DFT results

compound  symmetry  case  observed  functional  mean atomic volume [A^3/atom]
trigonal Sn5Si  P3m1, trigonal  -  -  SevenNet-l3i5 (machine-learned potential)  33.3
hexagonal La2O3  P-3m1  -  La2O3 (Ia-3): volume 18.62 Å³/atom (diffraction)  PW91  16.7
tetragonal NaRb2SbI6  P4/mmm, tetragonal  -  -  DFT-PBEsol  44.7
antifluorite Mg2Sn  Fm-3m  at 2 GPa  Mg2Sn (Fm-3m) at ambient pressure: volume 25.73 Å³/atom (diffraction)  CHGNet 0.3.0 (machine-learned potential)  25.3
tetragonal SrSi2Ge  P4/mmm, tetragonal  at 0.5 GPa  -  revPBE  21.3
tetragonal PbTlClI2  P4/mmm, tetragonal  -  -  RPBE  48.7
trigonal SnTaSe4  P-3m1, trigonal  -  -  PBE+D3(BJ)  23.3
orthorhombic ordered KCl0.5I0.5  Amm2, orthorhombic  -  -  DFT (LDA)  32.2
cubic potassium iodide  Pm-3m, cubic  +1.6% biaxial strain in the (110) plane  unstrained KI (Fm-3m): volume 44.09 Å³/atom (diffraction)  PET-OMAD-S+D3(BJ) (machine-learned potential)  35.4
zinc-blende cadmium telluride  F-43m, cubic  -  volume 34.01 Å³/atom (diffraction)  Stillinger-Weber (force field)  34.0
hexagonal ordered SrBr1.5I0.5  P-6m2, hexagonal  +1.5% biaxial strain in the (10-10) plane  -  PET-OMAD-S+D3(BJ) (machine-learned potential)  46.3
orthorhombic ordered Hf0.5Ti0.5Si2  Amm2, orthorhombic  +2% uniaxial strain along [001]  -  DFT-PBEsol  15.1
MnFeCo2Ni4  Pmm2  -0.5% uniaxial strain along [001]  -  PET-OMat-S (machine-learned potential)  11.1
monoclinic Al5Cu6  C2/c, monoclinic  +3% biaxial strain in the (001) plane  -  EAM (force field)  14.7
rhombohedral ordered Sn0.4Ge0.2Si0.4  R3m, rhombohedral  -1% biaxial strain in the (0001) plane  -  DFT-PBEsol  25.7
tetragonal ordered Sc0.75Al0.25N  P4/mmm, tetragonal  +1.2% uniaxial strain along [110]  -  DFT-PBEsol  10.6